First-principles data

AuSn2 (I4/mcm); PET-OMAD-S (machine-learned potential); cell volume per atom: 23.0 Å³/atom; vs measured: AuSn2 (Pbca): volume 23.72 Å³/atom (diffraction)
Cr3MoRu2 (R-3m); hybrid DFT (HSE06); cell volume per atom: 12.7 Å³/atom
CaScCu2Si2 (P-3m1); DFT (r2SCAN); ρλ along the c-axis: 20.00 10⁻¹⁶ Ω m²
TaAgAl (I4mm); hybrid DFT (HSE06) (remark: without LO-TO splitting); highest-frequency Γ mode without LO–TO splitting: 302 1/cm
K2NaLiSSe (Pmm2), +0.5% biaxial strain in the (100) plane; r2SCAN+D3(BJ); cell volume per atom: 24.8 Å³/atom
H8PNF2 (F-43m); DFT (LDA) (remark: doubtful: the cell and its end members may not have kept one structure); formation energy referenced to the P-43m phases of H4NF and H4PF: 38.44 meV/atom
Tl3TaTe4 (I-43m); DFT (LDA); bulk modulus B0: 28 GPa
Mg2CdZnTeSe3 (Pmm2); DFT (r2SCAN); static εr: 8.4
ZrCo3B (Pm-3m); RPA@r2SCAN; E_form: -0.31 eV per atom
ZnGeAs2 (R3m); DFT (r2SCAN) (remark: metallic, and in good metals electrons carry most of the heat; the lattice part leaves out scattering by electrons, so may be too high); lowest optical-branch frequency at the BZ center (negative for an imaginary mode): 58.95 1/cm; average κL at 300 K: 14.76 W/(m·K); lattice thermal conductivity κ⊥ (normal to c) at 300 K: 16.58 W/(m·K); κL,c(300 K): 11.11 W/(m·K); directionally averaged lattice thermal conductivity at 300 K without isotope scattering: 15.19 W/(m·K); vs measured: ZnGeAs2 (I-42d): thermal conductivity 0.11 W/(cm K) (300 K), thermal conductivity 11 W/(m K) (300 K)
SbScO3 (R3m); HISS (remark: doubtful); harmonic average of the effective mass of holes over crystal directions: 1.811 m₀
MoCo (P4/mmm); DFT-PBEsol; mean density of states in a window of roughly ±0.2 eV centred on EF: 0.624 states/eV per atom; average Fermi velocity: 5.407 10⁵ m/s
Sn3S (R-3c); hybrid DFT (HSE06); lowest optical-branch frequency at the BZ center (negative for an imaginary mode): -131.4 1/cm
Mg2Cd2ZnSe5 (Imm2); hybrid DFT (HSE06); calculated bandgap: 2.37 eV
KSbTe2 (C2/c); DFT-PBEsol; calculated bandgap: 0.75 eV
YCuGa5 (P4/mmm); vdW-DF-C09; cell volume per atom: 17.9 Å³/atom
Cs3F2Br (P-3m1); DFT (r2SCAN); lattice parameter a: 4.492 Å; unit cell dimension c: 11.30 Å; theoretical density: 4.344 g cm⁻³; average nearest-neighbor distance: 3.137 Å; minimum first-shell distance around Cs: 3.056 Å; distance from Cs to its farthest first-shell neighbor: 3.057 Å
CuNiBi2In8 (I4/mmm); r2SCAN+rVV10; mean density of states in a window of roughly ±0.4 eV centred on EF: 0.417 states/eV per atom
CdAt2 (R-3m), at 2 GPa; rVV10; lowest optical-branch frequency at the BZ center (negative for an imaginary mode): 41.00 1/cm
Te4Sb3AsSe2 (Cm); optPBE-vdW; cell volume per atom: 31.5 Å³/atom
SnGe2SiO8 (Cmmm); DFT-PBEsol; lowest optical-branch frequency at the BZ center (negative for an imaginary mode): 147.6 1/cm; average high-frequency dielectric constant: 4.296; average κL at 300 K: 21.12 W/(m·K); directionally averaged lattice thermal conductivity at 300 K without isotope scattering: 21.86 W/(m·K); static refractive index n(0) averaged over directions: 2.073
CaMgC2N4 (P2/m); PET-OMAD-S (machine-learned potential); formation energy referenced to the R-3m phases of MgCN2 and CaCN2: 20.96 meV/atom
LaNiGe (I41md); vdW-DF-cx; mean density of states in a window of roughly ±0.2 eV centred on EF: 0.774 states/eV per atom
In2AlBi3 (Cm); DFT-PBEsol; avg. 1NN shell distance (Bi site): 3.249 Å